Simulation summary

ZrHf2CN2 (space group I4mm) | GGA-PBEsol (remark: without LO-TO splitting) | highest zone-center phonon frequency: 571 cm⁻¹
Al3GaAsSb3 (space group Amm2), at a pressure of 4 GPa | N12 (remark: without LO-TO splitting) | highest zone-center phonon frequency: 378 cm⁻¹
GeSi3 (space group P-6m2), lattice parameters set to SnSi3 values | PET-MAD-S 1.6 (machine-learned potential) (remark: without LO-TO splitting) | highest zone-center phonon frequency: 441 cm⁻¹ [lab value: Si0.75Ge0.25 (diamond-type random alloy, Fd-3m): highest zone-centre phonon = 502 cm⁻¹ (film, 300 K, Raman scattering)]
Zn2Ag2Ca (space group I4/mmm) | SevenNet-l3i5 (machine-learned potential) (remark: without LO-TO splitting) | highest zone-center phonon frequency: 198 cm⁻¹
AuNi7 (space group Fm-3m) | r²SCAN (remark: without LO-TO splitting) | highest zone-center phonon frequency: 295 cm⁻¹
Al5W (space group R32), under uniaxial strain of +3.6% in the [1-100] direction | EAM (force field) (remark: doubtful: it relaxed to a cell whose proportions differ from the given one's by over 8%; without LO-TO splitting) | highest zone-center phonon frequency: 270 cm⁻¹
C15 Co2Nb | HSE (remark: without LO-TO splitting) | highest zone-center phonon frequency: 386 cm⁻¹
ThCs2Cl4IBr (space group Cm) | r²SCAN (remark: without LO-TO splitting) | highest zone-center phonon frequency: 283 cm⁻¹
half-Heusler SnAuSc | GGA-PBEsol (remark: without LO-TO splitting) | highest zone-center phonon frequency: 208 cm⁻¹
TiZrBr8 (space group P2) | rVV10 (remark: without LO-TO splitting) | highest zone-center phonon frequency: 323 cm⁻¹
In2Li2STe3 (space group C2) | r²SCAN (remark: without LO-TO splitting) | highest zone-center phonon frequency: 356 cm⁻¹
Sn2YMg (space group P4/mmm) | MACE-MPA-0 (machine-learned potential) (remark: without LO-TO splitting) | highest zone-center phonon frequency: 200 cm⁻¹
ramsdellite TiO2 (space group Pnma), +1.2% biaxial strain in the (100) plane | GGA-PBEsol (remark: without LO-TO splitting) | highest zone-center phonon frequency: 826 cm⁻¹ [lab value: unstrained TiO2 (rutile, P42/mnm): highest zone-centre phonon = 826 cm⁻¹ (Raman-active B2g mode)]
Hg3Mg5S5Se3 (space group P3m1) | r²SCAN (remark: without LO-TO splitting) | highest zone-center phonon frequency: 389 cm⁻¹
Rh3La2Ge (space group R-3m), (0001)-plane biaxial strain: -4.5% | HSE (remark: without LO-TO splitting) | highest zone-center phonon frequency: 279 cm⁻¹
ZrTe (space group P4/nmm) | HSE (remark: without LO-TO splitting) | highest zone-center phonon frequency: 201 cm⁻¹
ZnIn2 (space group I4/mcm) | r²SCAN (remark: without LO-TO splitting) | highest zone-center phonon frequency: 155 cm⁻¹
WZrS3Te (space group P3m1) | vdW-DF2 (remark: without LO-TO splitting) | highest zone-center phonon frequency: 322 cm⁻¹
Pt7Au (space group Fm-3m) | EAM (force field) (remark: without LO-TO splitting) | highest zone-center phonon frequency: 159 cm⁻¹
magnesium sulphate (space group I-4), under uniaxial strain of +0.5% in the [001] direction | r²SCAN (remark: without LO-TO splitting) | highest zone-center phonon frequency: 1125 cm⁻¹ [lab value: unstrained MgSO4 (Pnma): highest zone-centre phonon = 1256 cm⁻¹ (powder, Raman spectroscopy)]
VTa2SiC4 (space group P3m1), lattice parameters set to Ta2NbSiC4 values | r²SCAN (remark: without LO-TO splitting) | highest zone-center phonon frequency: 653 cm⁻¹
Ag2Ni3Ba (space group P6/mmm), lattice parameters set to BaPt3Ag2 values | GGA-PBEsol (remark: without LO-TO splitting) | highest zone-center phonon frequency: 166 cm⁻¹
SnRhIrMn (space group Pmmm), lattice parameters set to MnCoIrSn values | MACE-MPA-0 (machine-learned potential) (remark: without LO-TO splitting) | highest zone-center phonon frequency: 260 cm⁻¹
BiZr2NaTe2 (space group R-3m), at a pressure of 3 GPa | HSE (remark: without LO-TO splitting) | highest zone-center phonon frequency: 210 cm⁻¹
CoCuIn2 (space group Imm2) | GGA-PBEsol (remark: without LO-TO splitting) | highest zone-center phonon frequency: 276 cm⁻¹
HfSiC2 (space group Pmc21) | PET-OMAD-S (machine-learned potential) (remark: without LO-TO splitting) | highest zone-center phonon frequency: 851 cm⁻¹
silver plumbite (space group C2/c), (010)-plane biaxial strain: +2.4% | GGA-PBEsol (remark: without LO-TO splitting) | highest zone-center phonon frequency: 471 cm⁻¹
LaAu2Ga2 (space group I4/mmm) | GGA-PBEsol (remark: without LO-TO splitting) | highest zone-center phonon frequency: 229 cm⁻¹
Ruddlesden-Popper strontium orthotitanate (space group I4/mmm), [110], [001] shear strain component = +2.4% | r2SCAN+D3(BJ)-ATM (remark: without LO-TO splitting) | highest zone-center phonon frequency: 569 cm⁻¹ [lab value: unstrained Sr2TiO4 (I4/mmm): highest zone-centre phonon = 578 cm⁻¹ (powder, Raman)]
SnGe6Si (space group I-4) | r²SCAN (remark: without LO-TO splitting) | highest zone-center phonon frequency: 373 cm⁻¹
TiHfZnMgN4 (space group P2/m), (001)-plane biaxial strain: -1.2% | r²SCAN (remark: without LO-TO splitting) | highest zone-center phonon frequency: 716 cm⁻¹
Sn2Sb2Te5 (space group Cm) | GGA-PBEsol (remark: without LO-TO splitting) | highest zone-center phonon frequency: 130 cm⁻¹